Computed values

| Crystal | Symmetry | Case | Functional | Remark | Result | lab value |
|---|---|---|---|---|---|---|
| tetragonal lead titanate | - | - | DFT (PBE) | - | minimum optical phonon frequency ω_min at the Γ point (imaginary modes negative) 94.94 cm-1; average high-frequency dielectric constant 6.149; isotropically averaged refractive index n(λ → ∞) 2.480; extraordinary minus ordinary refractive index -0.067 | electronic permittivity 7 (300 K), refractive index 2.668 (ceramic, at 633 nm, 300 K, ellipsometry) |
| Ce2HfO6 | P-3m1 | - | DFT (PBE) | - | computed E_g^dir 1.931 eV | - |
| copper dialuminide (CuAl2) | P-3m1, trigonal | - | EAM (force field) | doubtful: it relaxed to a cell whose proportions differ from the given one's by over 8% | volume per atom 15.2 Å3/atom | CuAl2 (I4/mcm): volume 14.96 Å³/atom (diffraction) |
| BaPbZr2O6 | P4/mmm, tetragonal | -1.5% uniaxial strain parallel to [110] | DFT (PBEsol) | doubtful | harmonic average of the effective mass of holes over crystal directions 1.496 m_0 | - |
| Cs2RbTaO8 | I-42m, tetragonal | - | r2SCAN meta-GGA | - | formation energy -1.56 eV atom⁻¹ | - |
| Zr3Si3N8 | C2, monoclinic | under an applied pressure of 4 GPa | DFT (PBEsol) | - | volume per atom 11.5 Å3/atom | - |
| copper aluminum oxide (CuAlO2) | P4mm, tetragonal | - | DFT (PBE) | - | minimum optical phonon frequency ω_min at the Γ point (imaginary modes negative) -311.7 cm-1 | - |
| α-titanium | P63/mmc, hexagonal | - | DFT (PBEsol) | - | DOS near E_F (about ±0.2 eV) 1.049 states/eV per atom | - |
| PbHgSe2 | P3m1, trigonal | - | GW (G0W0@PBE) | - | computed E_g^dir 0.947 eV | - |
| LiNbSe3 | R-3c, rhombohedral | under an applied pressure of 1 GPa | r2SCAN meta-GGA | - | volume strain ε_V -1.482 % | - |
| HfV4S5Se5 | P3m1 | at 2 GPa | optB86b-vdW | - | magnetic moment 0.18 Bohr magnetons per atom | - |
| InB5As6 | Amm2 | at 6 GPa | r2SCAN meta-GGA | - | DOS near E_F (about ±0.4 eV) 0.121 states/eV per atom | - |